DFT results

crystal; symmetry; system; theory; result; experiment
MnSnS3; R3m, no. 160; -; LDA; total magnetic moment per atom 0.54 μB/atom; -
Ga2InP2As; Imm2, no. 44; ε_[100] = -2.4%, uniaxial; PBEsol; "E_strain 4.643 meV per atom; uniaxial tensile stress (negative in compression) -2.784 GPa"; -
cubic double perovskite Ba2CdOsO6; -; -; HSEsol; computed Eg 0.00 eV; -
double perovskite Cs2AgInBr6; Fm-3m; -; r2SCAN; "lattice parameter a 11.07 angstrom; density ρ 4.743 g/cm³; average nearest-neighbour interatomic distance 2.957 angstrom"; a = 11 Å (cubic double perovskite, powder, XRD)
β-InSe; -; -; r2SCAN+rVV10+SOC; "harmonic average of the effective mass of holes over crystal directions 0.215 mₑ; GH 15.03 GPa; isotropic Young's modulus in the Voigt–Reuss–Hill (VRH) scheme 38.19 GPa; C11 69.96 GPa; C12 23.68 GPa"; InSe (γ, R3m): hole mass = 0.17 m_e (along c, photoluminescence)
WTiO4; Pmn21; +1% biaxial strain in the (001) plane; r2SCAN; "DOS within ~0.4 eV of EF 0.417 states/eV per atom; E_strain 1.812 meV per atom; mean in-plane stress (negative in compression) 2.854 GPa"; -
ZrTa2C3; C2/m; +1.5% biaxial strain in the (001) plane; PBEsol; "maximum first-shell Ta–neighbour separation r_max 2.278 angstrom; perpendicular strain ε⊥ along the (001) normal -1.025 %"; -
ordered Mg0.5Cd0.5Te; P-4m2, no. 115; -; PBE+D3(BJ); relative total energy (R3m phase taken as zero) 0.80 meV per atom; -